Computed values

At the DFT-r2SCAN level, In3Ga2AsSb4 [R3m] (-2.25% uniaxial strain along [0001]) shows an elastic strain energy of 4.367 meV per atom and a stress along the uniaxial loading direction (positive for tension) of -1.970 GPa.
As measured, unstrained ZnV2O6 (C2/m) has a band gap of 2.09 eV (powder, diffuse reflectance). According to DFT-HSE06, ZnV2O6 [Amm2] (under biaxial strain of +2% in the (001) plane) has a calculated energy gap of 3.40 eV.
According to DFT (LDA), Ba2SrSnO [P4/mmm] has a polycrystalline shear modulus in the Voigt-Reuss-Hill approximation of 31.18 GPa, an isotropic Young's modulus in the Voigt–Reuss–Hill (VRH) scheme of 76.87 GPa, a frequency of the highest optical mode at Γ in the computed cell of 215.8 1/cm, a Voigt-Reuss-Hill Poisson ratio ν_VRH of 0.233, a v_L (polycrystal) of 3.945 km s⁻¹ and a polycrystalline transverse sound velocity of 2.328 km s⁻¹.
At the DFT-HSE06 level, TiSiC2 [P3m1] (pressure: 12 GPa) shows a ΔV/V_0 of -5.697 %.
At the r2SCAN+rVV10 level, SnCu [R-3m] (remark: doubtful) shows an avg. Fermi velocity v_F of 13.29 10⁵ m/s.
According to DFT-r2SCAN, ordered InP0.875As0.125 [P3m1] has a volume per atom of 26.1 Å3/atom.
According to DFT-PBEsol, CsBaCO3F [P-6m2] has a c33 of 77.63 GPa, a c44 of 11.90 GPa, a Voigt-Reuss-Hill Poisson ratio ν_VRH of 0.318, a v_L (polycrystal) of 3.856 km s⁻¹, a polycrystalline transverse sound velocity of 1.993 km s⁻¹ and a θ_D from the mean sound velocity of 247.5 K.
According to PBE0, Mg2AuGaS4 [I-42m] has a calculated energy gap of 3.21 eV.
At the DFT-PBEsol level, La2Ru4ZnSn3 [P-4m2] (constrained to the La2Ru4ZnGe3 lattice) shows a density of states N(E) averaged over approximately E_F ± 0.2 eV of 0.502 states/eV per atom.
In experiments on NiSi (Pnma), the highest zone-centre phonon is 398 cm⁻¹ (film, Raman scattering at room temperature). According to DFT-PBEsol, B20 NiSi [P213] (+2.4% uniaxial deformation along [111]) (remark: without LO-TO splitting) has a highest-frequency Γ mode without LO–TO splitting of 382 1/cm.
According to HSE06+BSE, LiSr2NS [P4/mmm] has a median energy of optical transitions of 4.568 eV.
At the PET-OMAD-S (machine-learned potential) level, SrScIn [P4/nmm] shows a volume per atom of 31.0 Å3/atom.
According to DFT-r2SCAN, Hf3TaTi6Ir2 [R3m] has a formation energy per atom of -0.45 eV atom⁻¹.
At the PET-OMat-S (machine-learned potential) level, HgAl4Sb4S [R3m] shows an incompressibility of 47 GPa.
At the PET-OMat-S (machine-learned potential) level, HfMoSi2C4 [P3m1] shows a c44 of 28.15 GPa and a Voigt-Reuss-Hill Poisson ratio ν_VRH of 0.347.
According to DFT-r2SCAN, Lu4C3 [I-43d] has a ρ_calc of 11.16 g cm⁻³, an average distance from each atom to its closest neighbor of 2.352 Å, a cell parameter a of 7.594 Å and an average of the 3 shortest interatomic distances from the Lu site of 2.352 Å.
At the DFT-PBEsol level, Pr2Co3CuB4 [C222] shows a formation energy per atom of -0.39 eV atom⁻¹.
According to DFT-r2SCAN, Pb3S2Se [P4/mmm] has an average electron effective mass of 0.18 m_e.
At the DFT-r2SCAN level, TlCu3O2 [P2] (at 5 GPa) shows a cell length c of 10.46 Å, a ρ_calc of 8.021 g cm⁻³, an average distance from each atom to its closest neighbor of 1.942 Å and a ΔV/V_0 of -8.466 %.
At the DFT-r2SCAN level, cubic Laves phase NbCr2 (-2.4% uniaxial deformation along [110]) (remark: without LO-TO splitting) shows a highest-frequency Γ mode without LO–TO splitting of 413 1/cm.
According to DFT-r2SCAN, La2NiZn [R3m] has a volume per atom of 25.8 Å3/atom.
At the DFT-PBEsol level, ZnIn4Sb4S [R3m] shows a formation energy per atom of -0.11 eV atom⁻¹.
According to r2SCAN+rVV10, WCo3Al2 [P4/mmm] (under biaxial strain of +0.75% in the (001) plane) has a volume per atom of 11.8 Å3/atom.
According to PET-OMAD-S+D3(BJ) (machine-learned potential), CsKBr2 [R-3m] (at 3 GPa) has a volume per atom of 33.2 Å3/atom.